First-principles data

tetragonal CsLiSnN₂ (P-4m2, No. 115) (+0.5% (001) biaxial strain) was studied in DFT-r2SCAN, where its average electron effective mass equals 0.24 m₀.
HfMoN2 (P3m1) (-2.4% biaxial strain in the (0001) plane) was studied in MACE-MPA-0 (machine-learned potential), where its E(ε) − E(0) equals 18.08 meV per atom and its average of the two in-plane principal stresses (tension taken as positive) equals -11.88 GPa.
YSc (P-6m2) (+1.2% biaxial strain in the (0001) plane) was studied in PET-MAD-S 1.6 (machine-learned potential) (remark: without LO-TO splitting), where its maximum zone-center phonon frequency (no LO-TO splitting) equals 168 cm-1.
hexagonal CoFe (P-6m2, No. 187) (applied [0001]–[11-20] shear of +2.25%) was studied in MEAM (force field) (remark: not the ground state), where its E(ε) − E(0) equals 1.239 meV per atom and its shear stress equals 1.542 GPa.
rhombohedral Hg₄Sb (R-3m, No. 166) was studied in DFT-r2SCAN, where its D(E) averaged from about 0.2 eV below to about 0.2 eV above E_F equals 0.354 states/eV per atom.
Within DFT-PBEsol, hexagonal MoW₂N₃ (P-62c, No. 190) (-1% (11-20) biaxial strain) is found to have an a of 4.903 Å, a lattice constant c of 5.663 Å, a density of 14.12 g/cm3, a mean NN distance of 2.161 Å, a smallest first-neighbour distance of nitrogen of 2.154 Å and a longest N bond length in the first coordination shell of 2.181 Å.
monoclinic Ti₄Pt₃CoSi₈ (Pm, No. 6) was studied in optB88-vdW, where its D(E) averaged from about 0.4 eV below to about 0.4 eV above E_F equals 0.631 states/eV per atom.
Within DFT-PBE, Li3Te4NbO12 (P1) is found to have a m_h* (harmonic average over directions) of 2.381 m₀.
Within DFT-HSE06, trigonal HfTiS₄ (P-3m1, No. 164) (-1% (0001) biaxial strain) is found to have a calculated band-gap energy of 1.0 eV.
YScB2N4 (Cm) was studied in DFT (LDA), where its mean atomic volume equals 12 Å^3/atom.
monoclinic LaSb₃O₈ (Cm, No. 8) was studied in DFT-PBEsol, where its density equals 6.601 g/cm3, its mean NN distance equals 2.026 Å, its a equals 14.66 Å, its lattice parameter b equals 3.963 Å, its lattice constant c equals 5.476 Å and its conventional unit cell angle β equals 91.46 degrees.
wurtzite ZnS (B4-type starting model) was studied in DFT-PBE, where its lowest optical phonon frequency at Γ (imaginary shown as negative) equals 70.25 cm-1, its average high-frequency dielectric constant equals 5.869, its zero-frequency electronic refractive index (directional average) equals 2.423 and its double refraction (n_e − n_o) equals 0.025. Measurements on ZnS (phase not stated) find an electronic permittivity of 5.13 (single crystal, square of refractive index extrapolated to long wavelength, prism refraction). Measurements on ZnS (wurtzite, P63mc) find a size of the birefringence of 0.004 (single crystal, at 1400 nm). Measurements on ZnS (zincblende, F-43m) find a refractive index of 2.25 (at 10600 nm).
tetragonal Sr₂ZrTiO₆ (I4/m, No. 87) was studied in r²SCANh, where its calculated minimum vertical band gap equals 3.882 eV.
Within DFT (LDA), a nanosheet of BiInSe₃ (uniaxial strain of +3.6% in the sheet plane, transverse to the shortest primitive vector) is found to have an EA of 5.4 eV.
Within DFT-r2SCAN, tetragonal TiRuO₄ (P-42₁m, No. 113) (-0.5% (100) biaxial strain) is found to have a lattice constant c of 5.884 Å, a density of 5.643 g/cm3, a mean NN distance of 1.932 Å, a smallest first-neighbour distance of ruthenium of 1.931 Å, a longest Ru bond length in the first coordination shell of 2.014 Å and a (100) out-of-plane strain of 0.682 %.
A-type Lu₂O₃ (+1.5% (0001) biaxial strain) was studied in HSE06@PBE, where its calculated minimum vertical band gap equals 5.757 eV. When unstrained Lu2O3 (Ia-3) is measured, the band gap is 5.5 eV.
Within rev-vdW-DF2, trigonal GeSiCSn (P3m1, No. 156) (at 3 GPa) is found to have a D(E) averaged from about 0.2 eV below to about 0.2 eV above E_F of 0.182 states/eV per atom.
orthorhombic LiH₂OCl (Cmcm, No. 63) (+1.5% (100) biaxial strain) was studied in WC (remark: doubtful), where its m_h* (harmonic average over directions) equals 1.465 m₀.
Within DFT-PBEsol, cubic Laves phase ZrCo₂ is found to have a mean atomic volume of 13 Å^3/atom. As measured, it has a volume of 13.89 Å³/atom (diffraction).
Within AM05, monoclinic Ba₂LaNbO₆ (C2/m, No. 12) (-0.8% (010) biaxial strain) is found to have a calculated minimum vertical band gap of 3.179 eV.
Within HSE06@PBE, LiBiO3 (R-3c) is found to have a calculated minimum vertical band gap of 1.522 eV. Measurements on LiBiO3 (Pccn) find an optical gap of 1.8 eV (diffuse reflectance).
Within DFT (LDA), rhombohedral K₄CdP₂ (R-3m, No. 166) (+3% uniaxial deformation along [0001]) is found to have an average transverse strain of -0.576 %.
Within DFT (LDA), simple cubic Bi (Pm-3m) is found to have a mean atomic volume of 33 Å^3/atom. Experimentally, Bi (R-3m) has a volume of 35.38 Å³/atom (diffraction).
orthorhombic Al₂TaNbO₈ (Immm, No. 71) was studied in DFT-PBE, where its mean atomic volume equals 11 Å^3/atom.
orthorhombic TiFePt₂Ni₄ (Pmmm, No. 47) was studied in PET-OMat-S (machine-learned potential), where its mean atomic volume equals 13 Å^3/atom.
Within DFT-HSE06, trigonal TiSiC₂ (P3m1, No. 156) (+2% (0001) biaxial strain) is found to have a calculated band-gap energy of 2.0 eV.
Within PBE+U, orthorhombic SrFeBO₄ (Ccc2, No. 37) is found to have a maximum spin magnetic moment on a single atom of 4.180 μB.
Within revPBE, half-Heusler MgCuBi (F-43m) is found to have a D(E) averaged from about 0.2 eV below to about 0.2 eV above E_F of 0.191 states/eV per atom and an average Fermi velocity of 7.696 10⁵ m/s.
trigonal Sc₂GaN₃ (P-3m1, No. 164) (+2.4% biaxial strain in (0001), no Poisson relaxation) was studied in LAK, where its average electron effective mass equals 0.47 m₀.
Within SevenNet-l3i5 (machine-learned potential), Hf2Ti3CN4 (R3m) (+0.75% shear strain between [0001] and [1-100]) is found to have an E(ε) − E(0) of 0.294 meV per atom and a shear stress of 1.183 GPa.
tetragonal BaIn₂HfO₆ (P4/mmm, No. 123) was studied in MACE-MPA-0 (machine-learned potential), where its mean atomic volume equals 14 Å^3/atom.
monoclinic TaNb₃N₄ (C2/m, No. 12) was studied in MACE-MPA-0 (machine-learned potential) (remark: without LO-TO splitting), where its maximum zone-center phonon frequency (no LO-TO splitting) equals 568 cm-1.